With HSE06, we obtain for orthorhombic SrSi$_4$O$_9$ (Pbcm) a computed least direct gap of 6.63 eV.
Calculations on orthorhombic K$_2$SrBr$_4$ (Pbam) with HSE06 yield a computed least direct gap of 5.52 eV.
With HSE06, we obtain for monoclinic vanadium dioxide (VO$_2$) (P2$_1$/c) a computed least direct gap of 2.17 eV, a density of 4.19 g/cm³ and an energy above competing phases of 6 meV/atom. Experimentally, VO2 (P21/c) has a density of 4.65 g/cm³.
Calculations on hexagonal TaNF$_2$ (P-6m2) with HSE06 yield a computed least direct gap of 3.39 eV and a computed band gap with spin-orbit coupling of 3.09 eV.
With HSE06, we obtain for monoclinic Ag$_2$CdGeTe$_3$Se (Cm) a computed least direct gap of 0.61 eV and a computed band gap with spin-orbit coupling of 0.44 eV.
With HSE06, we obtain for trigonal Al$_4$Nb$_3$O$_{14}$ (P3) a computed least direct gap of 1.39 eV.
Calculations on monoclinic Cr$_2$Zr$_2$SiO$_{12}$ (C2/c) with HSE06 yield a computed least direct gap of 3.17 eV.
Calculations on α-germanium monosulfide with HSE06 yield a computed least direct gap of 1.70 eV and a computed band gap with spin-orbit coupling of 1.68 eV. As measured, GeS (Pnma) has a smallest direct gap of 1.6 eV (single crystal, room-temperature absorption) and a band gap of 1.65 eV (orthorhombic, direct).
With HSE06, we obtain for triclinic Mg$_2$SnSiP$_4$ (P1) a computed least direct gap of 2.43 eV and a computed band gap with spin-orbit coupling of 2.32 eV.
With HSE06, we obtain for orthorhombic K$_2$Zr$_2$SnO$_7$ (Pnma) a computed least direct gap of 4.87 eV and a computed band gap with spin-orbit coupling of 4.87 eV.
Calculations on tetragonal Si$_5$O$_4$Se$_6$ (I-4) with HSE06 yield a computed least direct gap of 3.69 eV and a computed band gap with spin-orbit coupling of 3.66 eV.
Calculations on monoclinic Cu$_2$Nb$_2$Se$_3$S (P2$_1$/c) with HSE06 yield a computed least direct gap of 0.62 eV and a computed band gap with spin-orbit coupling of 0.29 eV.
With HSE06, we obtain for marcasite-type osmium ditelluride a computed least direct gap of 1.59 eV and a computed band gap with spin-orbit coupling of 1.06 eV.
Calculations on Bi2TeS2 (P321) with HSE06 yield a computed least direct gap of 1.36 eV.
With HSEsol, we obtain for tetragonal LaYMgO$_4$ (I4mm) a computed least direct gap of 4.48 eV, a density of 5.71 g/cm³ and an energy above competing phases of 178 meV/atom.
Calculations on orthorhombic cobalt(III) oxide (Co$_2$O$_3$) (Fddd) with HSE06 yield a computed least direct gap of 2.79 eV.
With HSE06, we obtain for triclinic Te$_{20}$O$_{41}$ (P1) a computed least direct gap of 4.31 eV and a computed band gap with spin-orbit coupling of 4.10 eV.
With HSE06, we obtain for orthorhombic Na$_2$PaBr$_6$ (Pnnm) a computed least direct gap of 3.39 eV and a computed band gap with spin-orbit coupling of 3.15 eV.
With HSE06, we obtain for monoclinic TaReO$_6$ (Pc) a computed least direct gap of 1.53 eV.
With HSE06, we obtain for LaSb3S6 (P21/c) a computed least direct gap of 2.28 eV and a computed band gap with spin-orbit coupling of 2.22 eV.
With HSE06, we obtain for cubic Ba$_4$Mo$_3$Se$_7$ (Fm-3m) a computed least direct gap of 1.52 eV and a computed band gap with spin-orbit coupling of 1.48 eV.
With r²SCAN+U, we obtain for monoclinic MgFe$_5$O$_9$ (P2$_1$/c) a computed least direct gap of 1.09 eV.
With HSE06, we obtain for monoclinic iridium diarsenide (IrAs$_2$) (P2/c) a computed least direct gap of 1.19 eV and a computed band gap with spin-orbit coupling of 0.82 eV. In the lab, IrAs2 (P21/c) shows an optical gap of 1.0 eV (298 K, approximate).
With HSE06, we obtain for monoclinic PbLaRhTiO$_6$ (Pc) a computed least direct gap of 2.76 eV.
With HSE06, we obtain for monoclinic CsCa$_2$PdSbO$_6$ (C2/c) a computed least direct gap of 3.55 eV.
With r²SCANh, we obtain for YAcN2 (Pna21) a computed least direct gap of 2.13 eV, a computed band gap with spin-orbit coupling of 1.98 eV, a density of 6.78 g/cm³ and an energy above competing phases of 107 meV/atom.
With r²SCAN, we obtain for hexagonal Ca$_2$CuGa$_2$P$_3$ (P-6m2) a computed least direct gap of 0.84 eV.
Calculations on orthorhombic MgPt$_3$O$_6$ (Cmmm) with HSE06 yield a computed least direct gap of 1.37 eV.
Calculations on GaTaO4 (P21212) with r²SCAN yield a computed least direct gap of 3.46 eV.
With HSE06, we obtain for monoclinic TlRhO$_2$(OH)$_2$ (Pm) a computed least direct gap of 2.21 eV.
With HSE06+D3, we obtain for orthorhombic Cs$_3$LiMgGaAs$_3$ (Aem2) a computed least direct gap of 1.62 eV, a computed band gap with spin-orbit coupling of 1.47 eV, a density of 4.83 g/cm³ and an energy above competing phases of 29 meV/atom.
Calculations on triclinic Y$_2$O(O$_2$)$_2$ (P1) with r²SCAN+rVV10 yield a computed least direct gap of 4.02 eV.